DFT results

Formula & Symmetry & Case & Method & Remark & Result & measured \\
\hline
orthorhombic MgO$_{2}$Zn & Ima2, #46 & - & r2SCAN+D3(BJ) & - & computed widest gap near the Fermi level 2.340 eV; computed gap between filled and empty levels 2.340 eV & Mg0.5Zn0.5O (alloy): band gap = 4.5 eV (film) \\
trigonal selenium & P3$_{2}$21, #154 & neutral monovacancy (v$_{Se}$), 27-site supercell & mBJ & - & computed widest gap near the Fermi level 0.426 eV; computed gap between filled and empty levels 0.000 eV & undoped Se (hexagonal, P3121): band gap = 1.77 eV \\
tetragonal PbTiO3 & P4mm & neutral O vacancy (next to 1 Ti), 30-atom cell & DFT-PBEsol & - & computed widest gap near the Fermi level 1.294 eV; computed gap between filled and empty levels 0.104 eV & - \\
cubic Ba$_{2}$HfO$_{6}$Zr & Fm$\bar{3}$m, #225 & - & HSE06@PBE & - & computed widest gap near the Fermi level 5.207 eV; computed gap between filled and empty levels 5.207 eV & - \\
3R-gallium(II) selenide & - & neutral interstitial Se (Se$_{i}$), 28-site supercell & r2SCAN+D3(BJ) & - & computed widest gap near the Fermi level 1.069 eV; computed gap between filled and empty levels 1.069 eV & undoped GaSe (R3m): band gap = 2.0 eV \\
rhombohedral CCa$_{2}$O$_{6}$Si & R32, #155 & Mg-on-Ca substitution (Mg$_{Ca}$), substitution level 1/8 & DFT-PBEsol & - & computed widest gap near the Fermi level 3.797 eV; computed gap between filled and empty levels 3.797 eV & - \\
rhombohedral aluminum oxide & R3m, #160 & neutral interstitial Al (Al$_{i}$), 35-site supercell & HSE06@PBE & - & computed widest gap near the Fermi level 1.663 eV; computed gap between filled and empty levels 1.562 eV; net spin moment of the cell 1 μB; largest spin moment on one atom 0.063 μB & undoped Al2O3 (corundum, R-3c): band gap = 9.1 eV (300 K, normal-incidence specular reflectance) \\
orthorhombic Cd$_{2}$Mg$_{2}$STe$_{3}$ & Pmm2, #25 & neutral missing S atom (v$_{S}$), 32-site supercell & mBJ & - & computed widest gap near the Fermi level 2.098 eV; computed gap between filled and empty levels 2.098 eV & - \\
fergusonite lanthanum niobate & - & - & HSE06@PBE & - & computed widest gap near the Fermi level 6.184 eV; computed gap between filled and empty levels 6.184 eV & optical gap = 4.35 eV (from a fit that allows for excitons, at an unstated temperature, by diffuse reflectance, on a powder) \\
tungsten telluride & - & Se-on-Te substitution (Se$_{Te}$) in a sheet, substitution level 1/24 & hybrid DFT (HSE06) & - & computed widest gap near the Fermi level 1.748 eV; computed gap between filled and empty levels 1.748 eV & - \\
orthorhombic antimony sulfobromide & Pnma, #62 & - & HSE06@PBE & - & computed widest gap near the Fermi level 2.323 eV; computed gap between filled and empty levels 2.323 eV & band gap = 2.22 eV (SbSI type) \\
cubic AlIn$_{3}$P$_{4}$ & P$\bar{4}$3m, #215 & neutral interstitial P (P$_{i}$), 32-site supercell & hybrid DFT (HSE06) & - & computed widest gap near the Fermi level 0.888 eV; computed gap between filled and empty levels 0.888 eV; net spin moment of the cell 1 μB; largest spin moment on one atom 0.247 μB & AlIn3P4 (alloy, P63mc): band gap = 2.05 eV (nanostructure, 300 K, cathodoluminescence) \\
clausthalite (lead(II) selenide) & - & neutral interstitial F (F$_{i}$), 32-site supercell & DFT (r2SCAN) & - & computed widest gap near the Fermi level 0.716 eV; computed gap between filled and empty levels 0.000 eV & undoped PbSe (NaCl type, Fm-3m): band gap = 0.26 eV (at L) \\
rhombohedral Al$_{4}$AsSb$_{3}$ & R3m, #160 & S-on-Sb substitution (S$_{Sb}$) (site 3 of 3), biaxial ε$_{∥}$ = +3% in (0001) ({111} in cubic indices), 1/12 substitution & DFT (r2SCAN) & - & computed widest gap near the Fermi level 0.499 eV; computed gap between filled and empty levels 0.000 eV & - \\
trigonal Li$_{2}$MnN$_{2}$ & P$\bar{3}$m1, #164 & C-on-N substitution (C$_{N}$), doped with 12.5% carbon & hybrid DFT (HSE06) & - & computed widest gap near the Fermi level 0.928 eV; computed gap between filled and empty levels 0.210 eV; net spin moment of the cell 11 μB; largest spin moment on one atom 3.181 μB & - \\
In$_{2}$GaAlO$_{6}$ & P$\bar{6}$m2 & neutral O monovacancy (V$_{\mathrm{O}}$) (next to 3 Al), 30 atoms/cell & PBE+D3(BJ) & - & computed widest gap near the Fermi level 0.835 eV; computed gap between filled and empty levels 0.152 eV & - \\
zinc-blende SiGe & F-43m & B substituting for Si, 1 in 16 & DFT-PBE & - & computed widest gap near the Fermi level 0.554 eV; computed gap between filled and empty levels 0.000 eV & Si0.5Ge0.5 (alloy, amorphous): optical gap = 1.45 eV (film, hydrogenated a-Si,Ge:H, about 50 at.% Ge, glow discharge, Tauc plot) \\
CaF2 & I4/mmm & neutral F vacancy, under +1% of biaxial strain in the (001) plane, 24-atom cell & WC & - & computed widest gap near the Fermi level 5.210 eV; computed gap between filled and empty levels 0.661 eV & undoped CaF2 (Fm-3m): band gap = 12.0 eV (298 K) \\
InAl6P7 & Cm & neutral Al vacancy (site 3 of 6), 42-atom cell & PBEsol0 & doubtful: the moment doesn't fit the electron count, so bands are partly filled on this k-mesh & computed widest gap near the Fermi level 0.849 eV; computed gap between filled and empty levels 0.000 eV; net spin moment of the cell 2 μB; largest spin moment on one atom 0.292 μB & - \\
ZnCo2S4 & Fd-3m & - & hybrid DFT (HSE06) & - & computed widest gap near the Fermi level 1.657 eV; computed gap between filled and empty levels 1.657 eV & - \\
β-gallium(III) nitride & - & neutral interstitial H (H$_{i}$), 32-site supercell & RPBE+D3 & - & computed widest gap near the Fermi level 1.646 eV; computed gap between filled and empty levels 0.000 eV & undoped GaN (zincblende, F-43m): band gap = 3.3 eV (0 K) \\
orthorhombic AlGaInP$_{3}$ & C222$_{1}$, #20 & Sn-on-Ga substitution (Sn$_{Ga}$), substitution level 1/4 & DFT-PBE & - & computed widest gap near the Fermi level 1.218 eV; computed gap between filled and empty levels 0.000 eV & - \\
stishovite (SiO2) & P42/mnm & neutral Si vacancy, 24-atom cell & HSEsol & - & computed widest gap near the Fermi level 5.215 eV; computed gap between filled and empty levels 0.000 eV; net spin moment of the cell 4 μB; largest spin moment on one atom 0.489 μB & undoped SiO2 (P42/mnm): optical gap = 8.75 eV (single crystal, 290 K, optical absorption threshold) \\
LiBiPb2O6 & R3 & - & HSE06@PBE & - & computed widest gap near the Fermi level 1.424 eV; computed gap between filled and empty levels 1.424 eV & - \\